Simulation summary

Calculations on Hf2TaNbC4 (Cmmm) with WC (remark: doubtful: it includes the strain energy of another functional's geometry) yield a formation energy of -0.85 eV/atom. With r²SCAN, we obtain for Li2GaRhO4 (P2/m) a formation energy of -1.81 eV/atom. With optPBE-vdW, we obtain for monoclinic Cl4InMoO (#5) a total magnetic moment per atom of 0.14 μ_B/atom. With M06-SX, we obtain for tetragonal Ga3PSb2 (#119) (P = 1.5 GPa) a computed band gap of 1.02 eV. With r²SCAN, we obtain for Zr2TaRu6In3 (Cmmm) an electronic DOS in a window of about ±0.4 eV centered on the Fermi energy of 0.471 states/eV per atom. Calculations on monoclinic AsBiTe (#12) (P = 1 GPa) with HSE06+D3(BJ) yield a computed band gap of 0.00 eV. Calculations on orthorhombic CdFr2Te2 (#72) with PBEsol yield a static dielectric constant of 9.3. Calculations on orthorhombic Co5Mo (#65) (fixed MoPd5 cell) with r²SCAN (remark: doubtful; without LO-TO splitting) yield a maximum zone-center phonon frequency (no LO-TO splitting) of 162 cm-1. Calculations on cubic AgAuY2 (#225) with PET-OMAD-S (machine-learned potential) yield a bulk modulus B of 80 GPa. Calculations on In3AlPAs3 (Pmm2) (at 4 GPa) with PET-MAD-S 1.6 (machine-learned potential) yield a V/N of 24.8 A^3/atom. Measurements on AlN (P63mc) find a volume of 10.43 Å³/atom (diffraction). Calculations on wurtzite AlN (#186) with AM05 yield a V/N of 10.5 A^3/atom. Calculations on tetragonal GaPt2SbZr2 (#122) with PBEsol yield a Θ_D (elastic) of 301.1 K.